First-principles data

crystal & symmetry & case & observed & method & remark & total magnetic moment per atom [μB/atom] \\
\hline
NiRu & Pm-3m & on the lattice of NiAl & - & DFT-PBE & - & 0.0 \\
monoclinic CdMn2ZnS4 & Pm & - & - & hybrid DFT (HSE06) & not the ground state & 1.2 \\
tetragonal Fe3Pt2Ni3 & P4mm & - & - & DFT-PBEsol & - & 1.4 \\
cubic K2AgCoF6 & Fm-3m & - & - & DFT-PBE & - & 0.3 \\
hexagonal MnSe & P63/mmc & +3.6% biaxial strain in (11-20), no Poisson relaxation & - & RPBE & not the ground state & 2.1 \\
cubic CeCuBi & F-43m & using the CePdBi cell parameters & - & DFT-PBEsol & - & 0.2 \\
tetragonal BaMnSb2 & I4/mmm & - & - & HSEsol & - & 0.0 \\
orthorhombic LiCuV2O4 & Imma & - & - & DFT (r2SCAN) & - & 0.1 \\
tetragonal Mn3Ag2Cu5 & P4/mmm & biaxial ε_∥ = +0.8%, (001) plane & - & DFT (LDA) & - & 1.1 \\
orthorhombic Fe2PtNi9 & Cmmm & - & - & DFT (LDA) & - & 0.9 \\
hexagonal K6MnSe4 & P63mc & (0001)-layered antiferromagnetic order & - & DFT-PBEsol & - & 0.0 \\
orthorhombic Ru7Co & Pmmm & - & - & vdW-DF-C09 & - & 0.1 \\
orthorhombic La2FeNiGa4 & Amm2 & - & - & DFT-PBE & - & 0.3 \\
orthorhombic LaCrO3 & Pnma & using the YCrO3 cell parameters & - & PBE0 & - & 0.6 \\
orthorhombic Fe4PtPdNi2 & Pmm2 & biaxial ε_∥ = -3%, (100) plane & - & DFT-PBEsol & - & 1.6 \\
rhombohedral Cr13In6Ga7 & R-3m & - & - & DFT-PBE & - & 0.1 \\
BaFeO3 & Pm-3m & +2.25% shear strain between [001] and [110] & unstrained BaFeO3 (cubic perovskite, Pm-3m): saturation moment per atom = 0.7 μB (powder, in a saturating field, magnetisation) & DFT (r2SCAN) & - & 0.8 \\
monoclinic FeCo2Ni & C2/m & - & - & DFT (LDA) & - & 1.6 \\
tetragonal GdCo2Si2 & I4/mmm & +2.4% strain along the [001] axis, no transverse cell relaxation & - & DFT-PBE & - & 1.4 \\
cubic Ni & Fm-3m & - & saturation moment per atom = 0.606 μB (fcc, 0 K) & DFT (LDA) & - & 0.6 \\
tetragonal MnFe5Ni6 & P4/mmm & biaxial ε_∥ = -3%, (001) plane & - & DFT-PBE & - & 1.4 \\
orthorhombic NbV2Co4B7 & Cmcm & - & - & DFT-PBE & - & 0.1 \\
monoclinic AgNiF4 & P21/c & - & - & PBE+U & - & 0.2 \\
orthorhombic MoFeNi2 & Pmmm & - & - & revTPSS & - & 0.0 \\
magnetite (Fe3O4) & Fd-3m & +2.4% uniaxial strain along [111] & unstrained Fe3O4 (cubic, Fd-3m): saturation moment per atom = 0.571 μB & DFT-PBE & not the ground state & 2.0 \\
LiMgPdSn-type RuFeCoSi & - & - & saturation moment per atom = 1.2 μB (5 K, isothermal magnetisation) & DFT (r2SCAN) & - & 1.2 \\
Fe2Co4InAl & R-3m & +3.6% biaxial strain in the (0001) plane, other dimensions held & - & DFT-PBEsol & - & 1.3 \\
orthorhombic K2MnO3 & Cmcm & - & - & DFT (r2SCAN) & - & 0.0 \\
tetragonal TiVCu3Cd3 & P4mm & - & - & DFT-PBE & - & 0.1 \\
HfCrN2 & P-6m2 & on the lattice of HfTiN2 & - & DFT (LDA) & - & 0.5 \\
hcp Co & P63/mmc & -3% biaxial strain in the (0001) plane & unstrained Co (hcp, P63/mmc): saturation moment per atom = 1.7 μB & DFT-PBE & - & 1.6 \\
monoclinic HgMnS2 & Cm & - & - & AM05 & - & 0.0 \\